compound, space group, system, experiment, functional, remark, result
AlCu, "Pm-3m, No. 221", -, -, DFT (PBEsol), -, N(E) within ~0.2 eV of E_F 0.324 states/eV per atom; average electron speed at the Fermi level 8.850 10⁵ m/s
1T-HfS2, P-3m1, -1% uniaxial strain along [1-100], -, PBE+D3(BJ), doubtful, conduction-band effective mass 0.52 m_e
cubic VC, -, -, volume 9.14 Å³/atom (diffraction), DFT (PBE), -, V/N 9.0 Å3/atom
ordered LuSb0.75P0.25, "Pm-3m, No. 221", -, -, DFT (PBE), doubtful, G_H 40.58 GPa; polycrystalline Young's modulus (Hill) 101.2 GPa; elastic stiffness constant C11 162.0 GPa; elastic stiffness constant C12 19.23 GPa; elastic stiffness constant C44 27.28 GPa; Poisson's ratio ν_H in the Hill approximation 0.247
bcc V, -, -, bulk modulus 162 GPa, DFT (PBE), -, compression modulus 182 GPa
BiTaSe4, -, "two-dimensional structure, +0.5% uniaxial strain in its plane, at right angles to a shortest lattice vector", -, DFT (PBEsol), -, N(E) within ~0.2 eV of E_F 0.289 states/eV per atom; strain energy 0.103 meV per atom; 2D uniaxial stress σ (positive in tension) 0.291 N/m
CaRu2PAs, "I4mm, No. 107", -, -, TPSS, doubtful: it includes the strain energy of another functional's geometry, E_form -0.74 eV/atom
CaPtZnGa, R3m, on the lattice of SrPtZnGa, -, DFT (PBE), -, N(E) within ~0.2 eV of E_F 0.505 states/eV per atom; average electron speed at the Fermi level 5.688 10⁵ m/s
Mn2SnS4, "Cmmm, No. 65", -2.4% biaxial strain in the (001) plane, -, DFT (PBEsol), -, magnetic moment per atom 0.00 Bohr magnetons per atom
ordered Ga0.5Al0.5Bi, "R3m, No. 160", -, -, r2SCAN meta-GGA, doubtful, N(E) within ~0.2 eV of E_F 0.029 states/eV per atom
NbO2, C2/m, +0.75% biaxial strain in the (001) plane, unstrained NbO2 (I41/a): volume 11.69 Å³/atom (diffraction), WC, -, V/N 13.5 Å3/atom
ordered In0.5Al0.5Sb, "R3m, No. 160", -2% uniaxial strain along [0001], -, DFT (PBE), -, m_h* (harmonic average over directions) 0.062 m_e; strain energy 3.223 meV per atom; uniaxial normal stress (compression negative) -1.501 GPa
W4Nb3, "C2/m, No. 12", -, -, r2SCAN meta-GGA, -, calculated E_gap 0.00 eV
ordered In0.5Ga0.5P, "P3m1, No. 156", +1.2% biaxial strain in the (0001) plane, -, r2SCAN meta-GGA, -, "strain energy 3.294 meV per atom; average in-plane normal stress (+ tensile, − compressive) 1.941 GPa"
cubic perovskite CaVO3, -, at 2.5 GPa, -, DFT (PBE), -, N(E) within ~0.2 eV of E_F 0.315 states/eV per atom; near-E_F spin polarization 12.61 %; maximum atom-resolved spin moment 0.293 μB
naquite (FeSi), -, -0.5% biaxial strain in the (111) plane, -, CHGNet 0.3.0 (machine-learned potential), -, V/N 10.9 Å3/atom